{"compound": "cubic perovskite SrNbO3", "method": "DFT (PBE)", "Voigt-Reuss-Hill Poisson ratio ν_VRH": 0.300, "v_L (polycrystal) [km/s]": 7.054, "speed of sound (shear waves, polycrystal) [km/s]": 3.773, "Debye temperature Θ_D from the average sound velocity [K]": 528.1}
{"compound": "TiTaRu2", "space_group": "Fm-3m, cubic", "method": "DFT (PBEsol)", "Voigt-Reuss-Hill Poisson ratio ν_VRH": 0.357, "v_L (polycrystal) [km/s]": 5.481, "speed of sound (shear waves, polycrystal) [km/s]": 2.582, "Debye temperature Θ_D from the average sound velocity [K]": 352.2}
{"compound": "YPdSb", "space_group": "F-43m, cubic", "system": "lattice parameters set to YNiSb values", "method": "r2SCAN meta-GGA", "Voigt-Reuss-Hill Poisson ratio ν_VRH": 0.321, "v_L (polycrystal) [km/s]": 5.399, "speed of sound (shear waves, polycrystal) [km/s]": 2.770, "Debye temperature Θ_D from the average sound velocity [K]": 334.0}
{"compound": "rocksalt hafnium nitride", "expt.": "Poisson's ratio 0.28 (sound velocity), Debye temperature 291 K (NaCl type, 298 K, diffraction, X-ray Debye-Waller factors)", "method": "DFT (PBE)", "Voigt-Reuss-Hill Poisson ratio ν_VRH": 0.260, "v_L (polycrystal) [km/s]": 5.884, "speed of sound (shear waves, polycrystal) [km/s]": 3.351, "Debye temperature Θ_D from the average sound velocity [K]": 488.1}
{"compound": "zinc telluride", "space_group": "P6_422, hexagonal", "expt.": "ZnTe (F-43m): Poisson's ratio 0.3", "method": "DFT (PBEsol)", "remark": "doubtful", "Voigt-Reuss-Hill Poisson ratio ν_VRH": 0.277}
{"compound": "B3 magnesium telluride", "method": "DFT (PBE)", "Voigt-Reuss-Hill Poisson ratio ν_VRH": 0.337, "v_L (polycrystal) [km/s]": 3.723, "speed of sound (shear waves, polycrystal) [km/s]": 1.847, "Debye temperature Θ_D from the average sound velocity [K]": 189.7}
{"compound": "cubic double perovskite Cs2NaBiF6", "method": "DFT-LDA", "Voigt-Reuss-Hill Poisson ratio ν_VRH": 0.292, "v_L (polycrystal) [km/s]": 3.701, "speed of sound (shear waves, polycrystal) [km/s]": 2.005, "Debye temperature Θ_D from the average sound velocity [K]": 255.3}
{"compound": "hcp Ni", "space_group": "P63/mmc", "expt.": "Ni (Fm-3m): longitudinal speed of sound 5.6 km/s (isotropic), transverse speed of sound 3.13 km/s (polycrystal); Ni (phase not stated): Poisson's ratio 0.31 (commercially pure, 99.5% Ni), Debye temperature 456 K (1 to 19 K, calorimetric, low-temperature limit)", "method": "r2SCAN+rVV10", "Voigt-Reuss-Hill Poisson ratio ν_VRH": 0.314, "v_L (polycrystal) [km/s]": 6.073, "speed of sound (shear waves, polycrystal) [km/s]": 3.161, "Debye temperature Θ_D from the average sound velocity [K]": 481.6}
{"compound": "pyrite-type germanium dioxide", "system": "lattice parameters set to RuO2 values", "expt.": "unstrained GeO2 (amorphous): longitudinal speed of sound 3.61 km/s (290 K); unstrained GeO2 (amorphous, vitreous): Poisson's ratio 0.197 (298 K); unstrained GeO2 (rutile, P42/mnm): transverse speed of sound 4.9 km/s (298 K), Debye temperature 773.3 K (293 K, from elastic constants, Hill average of single-crystal elastic constants, ultrasonic pulse)", "method": "DFT (PBEsol)", "Voigt-Reuss-Hill Poisson ratio ν_VRH": 0.231, "v_L (polycrystal) [km/s]": 7.412, "speed of sound (shear waves, polycrystal) [km/s]": 4.385, "Debye temperature Θ_D from the average sound velocity [K]": 687.4}
{"compound": "Ta3AlC", "space_group": "Pm-3m, cubic", "method": "DFT (PBEsol)", "Voigt-Reuss-Hill Poisson ratio ν_VRH": 0.465, "v_L (polycrystal) [km/s]": 4.394, "speed of sound (shear waves, polycrystal) [km/s]": 1.130, "Debye temperature Θ_D from the average sound velocity [K]": 154.4}
{"compound": "gallium antimonide", "system": "lattice parameters set to InSb values", "expt.": "unstrained GaSb (zincblende, F-43m): Poisson's ratio 0.31", "method": "PBE+D3(BJ)", "remark": "doubtful", "Voigt-Reuss-Hill Poisson ratio ν_VRH": 0.049}
{"compound": "VFeSb", "space_group": "F-43m, cubic", "method": "DFT-LDA", "Voigt-Reuss-Hill Poisson ratio ν_VRH": 0.335, "v_L (polycrystal) [km/s]": 6.112, "speed of sound (shear waves, polycrystal) [km/s]": 3.044, "Debye temperature Θ_D from the average sound velocity [K]": 408.7}